Compound; Space group; System; Theory; Remark; Result; experiment
hexagonal MnTe; P63/mmc; -; optB88-vdW; doubtful: it relaxed to a cell whose proportions differ from the given one's by over 8%; "Fermi-level density of states 0.585 states/eV per atom; ⟨v_F⟩ 4.487 10⁵ m/s; spin polarisation in the vicinity of the Fermi level 17.84 %; maximum local spin moment 4.152 μB"; MnTe (NiAs type, P63/mmc): ordered moment 5 μB (for Mn)
hexagonal AlMoN2; P63/mmc; -; PET-OMat-S (machine-learned potential); -; atomic volume 9.5 A^3/atom; -
orthorhombic VIrSi2; Pmc21; -3% biaxial strain in the (001) plane; r²SCAN; -; "maximum distance from Si to its first-shell neighbors 2.662 Å; lattice strain perpendicular to the (001) planes 4.055 %"; -
TaTi3Si4; Pmmm; -1.6% uniaxial strain along [100]; SCAN; -; DOS near E_F (about ±0.2 eV) 0.518 states/eV per atom; -
ReSnS2Se2; P3m1; -; MACE-MPA-0 (machine-learned potential); doubtful: it includes the strain energy of another functional's geometry; heat of formation -0.14 eV per atom; -
L12 LaPd3; Pm-3m; -; PBEsol; -; atomic volume 18.0 A^3/atom; volume 18.98 Å³/atom (diffraction)
orthorhombic Cr2MoN3; Immm; -; PBE; -; atomic volume 9.3 A^3/atom; -
In4NPSb2; R3m; -; LAK; -; DOS near E_F (about ±0.2 eV) 0.151 states/eV per atom; -
rhombohedral ordered In0.4Ga0.6P; R3m; at 4 GPa; PET-OMAD-S (machine-learned potential); -; lowest optical phonon frequency at Γ (imaginary shown as negative) 37.71 cm⁻¹; -
trigonal ordered Ge0.5Si0.5O2; P3; P3 order with 62% unlike pairs; HSE06@PBE; -; theoretical electronic band gap 5.59 eV; -
AuAsO2; P4mm; -; PBE; doubtful: the average over energy may be far from the value at the Fermi level itself, and can even change the other way; DOS near E_F (about ±0.2 eV) 0.225 states/eV per atom; -
ordered W0.5Mo0.5S2; -; 2D sheet, +0.5% biaxial strain in its plane; PBEsol; -; VBM depth below vacuum 5.82 eV; -
hexagonal In3V3N8; P-6; -; r²SCAN; -; hole effective mass m_h* harmonically averaged over directions 0.959 mₑ; -
monoclinic Pr3CoGe3; C2/m; -; PBE; -; "lattice constant a 11.22 Å; b 4.354 Å; length of lattice vector c 14.30 Å; angle β between the conventional lattice vectors a and c 111.1 deg"; -
rhombohedral TiInO3; R3c; -; MACE-MPA-0 (machine-learned potential); -; elastic stiffness c44 50.95 GPa; -
orthorhombic ordered Mg0.25Cd0.25Hg0.5Te; Pmm2; +1.5% uniaxial strain along [001]; r²SCAN; -; theoretical direct gap E_g,dir 0.614 eV; -